Computed values

## tetragonal KAu4Sn2 in I4/mcm, #140, Na-on-K substitution, 1 in 4
r²SCAN results
lattice constant a: 8.921 Å
lattice constant c: 8.272 Å
mean distance from the doped site to its 8 nearest neighbours: 3.351 Å
change in volume per atom: -1.255 %

## trigonal Ga3PAsSb in P3m1, #156
GGA-PBE results
lattice constant a: 4.119 Å
lattice constant c: 10.12 Å
density: 4.880 g/cm³
mean distance to the nearest neighbour: 2.474 Å
shortest distance between two atoms: 2.378 Å

## trigonal Sn2S2SeTe in P3m1, #156, Bi-on-Te substitution, under +1% of biaxial strain in the (0001) plane (on the ordered crystal's own axes), 1 in 4
PBE+D3(BJ) results
lattice constant a: 3.837 Å
lattice constant c: 11.96 Å
mean distance from the doped site to its 3 nearest neighbours: 2.847 Å
change in volume per atom: 0.158 %

## MoSeTe, two-dimensional (2D) nanosheet
GGA-PBEsol results
lattice constant a: 3.380 Å
height between the outermost atoms: 3.474 Å

## hexagonal GeSi3 in P-6m2, #187, B-on-Si substitution (next to 1 Ge and 3 Si), 1 in 24
GGA-PBEsol results
lattice constant a: 3.829 Å
lattice constant c: 12.70 Å
mean distance from the doped site to its 4 nearest neighbours: 2.110 Å
change in volume per atom: -2.879 %

## rhombohedral CeLaTeI2 in R3m, #160
PBE+D3(BJ) results
lattice constant a: 4.397 Å
lattice constant c: 32.65 Å
density: 6.019 g/cm³
mean distance to the nearest neighbour: 3.163 Å
mean spacing of the layers: 10.88 Å

## MgPb2S2Se in C2/m
GGA-PBE results
lattice constant a: 7.154 Å
lattice constant b: 12.51 Å
lattice constant c: 4.071 Å

## InGaNSb in P3m1, Sn substituting for Ga, 25% Sn
GGA-PBEsol results
lattice constant a: 3.926 Å
lattice constant c: 6.679 Å
mean distance from the doped site to its nearest neighbour: 2.122 Å
change in volume per atom: 4.074 %

## HfZrCN in R3m
GGA-PBEsol results
lattice constant a: 3.240 Å
lattice constant c: 15.89 Å

## body-centered cubic Na
GGA-PBEsol results
lattice constant a: 4.173 Å
density: 1.050 g/cm³
mean distance to the nearest neighbour: 3.614 Å
mean distance from Na to its 8 nearest neighbours: 3.614 Å
experiment: a = 4.28 Å (bcc, 298 K), density 0.97 g/cm³ (bcc)

## InAl2As3 in Imm2
GGA-PBE results
lattice constant a: 4.151 Å
lattice constant b: 12.45 Å
lattice constant c: 5.875 Å
density: 4.306 g/cm³
mean distance to the nearest neighbour: 2.505 Å
shortest distance between two atoms: 2.475 Å

## WMo2, (010)-oriented slab, about 9 Å thick ({110} on the underlying cubic axes)
GGA-PBEsol results
lattice constant a: 3.141 Å
lattice constant b: 13.31 Å
mean distance to the nearest neighbour: 2.656 Å
height between the outermost atoms: 6.533 Å

## cubic Laves phase LuAl2 in Fd-3m, Ca substituting for Lu, 1 in 8
r²SCAN results
lattice constant a: 7.737 Å
mean distance from the doped site to its 16 nearest neighbours: 3.276 Å
change in volume per atom: 1.115 %

## rhombohedral K4ZnP2 in R-3m, #166, Sr-on-K substitution (10-fold site), 1 in 16
GGA-PBEsol results
lattice constant a: 5.570 Å
lattice constant c: 25.67 Å
mean distance from the doped site to its 10 nearest neighbours: 3.584 Å
change in volume per atom: -1.194 %

## monoclinic ZnPS3 in C2/m, #12
PBE+D3(BJ) results
lattice constant a: 5.922 Å
lattice constant b: 10.26 Å
lattice constant c: 6.653 Å
density: 3.311 g/cm³
mean distance to the nearest neighbour: 2.135 Å
β of the conventional cell: 107.1 °
experiment: a = 5.958, b = 10.325, c = 6.765 Å (monoclinic layered, single crystal, single-crystal XRD, on the paper's own axes), density 3.207 g/cm³ (monoclinic, calculated from X-ray cell)

## Nb2AlC MAX phase, Si-on-Al substitution, under -0.75% of biaxial strain in the (0001) plane (on the ordered crystal's own axes), 1 in 8
GGA-PBE results
lattice constant a: 3.093 Å
lattice constant c: 13.90 Å
mean distance from the doped site to its 12 nearest neighbours: 2.957 Å
change in volume per atom: -0.766 %

## tetragonal Sn3N4 in I4_1/amd, #141, Sb-on-Sn substitution (4-fold site), 1 in 12
r²SCAN results
lattice constant a: 6.424 Å
lattice constant c: 9.076 Å
mean distance from the doped site to its 4 nearest neighbours: 2.119 Å
change in volume per atom: 1.208 %

## triclinic Si6BiGe5 in P1, #1, middle pair
GGA-PBEsol results
lattice constant a: 5.283 Å
lattice constant b: 7.767 Å
lattice constant c: 14.83 Å
shortest distance between the two Bi atoms: 5.295 Å

## rock-salt PbTe in Fm-3m, As substituting for Te, 1 in 16
r²SCAN results
lattice constant a: 6.494 Å
mean distance from the doped site to its 6 nearest neighbours: 3.051 Å
change in volume per atom: -1.986 %

## tetragonal ZnSnSb2 in I-42d, #122
LDA results
lattice constant a: 6.220 Å
lattice constant c: 12.50 Å
density: 5.871 g/cm³
mean distance to the nearest neighbour: 2.650 Å
shortest distance between two atoms: 2.597 Å
experiment: a = 6.284, c = 12.556 Å (295 K, powder XRD), density 5.752 g/cm³ (chalcopyrite, X-ray)

## cubic Al3InAs4 in P-43m, #215
GGA-PBE results
lattice constant a: 5.839 Å

## monoclinic GeSi9C2 in Pm, #6, Ga-on-Si substitution (site 3 of 9), 1 in 18
GGA-PBEsol results
lattice constant a: 6.337 Å
lattice constant b: 3.511 Å
lattice constant c: 8.844 Å
change in volume per atom: 0.679 %

## GaTe, two-dimensional (2D) nanosheet
GGA-PBEsol results
lattice constant a: 4.056 Å
lattice constant b: 7.012 Å
mean distance to the nearest neighbour: 2.544 Å
height between the outermost atoms: 4.971 Å
mean distance from Te to its 3 nearest neighbours: 2.663 Å

## trigonal CdHg2Zn3Te6 in P3m1, #156
LDA results
lattice constant a: 4.394 Å
lattice constant c: 21.68 Å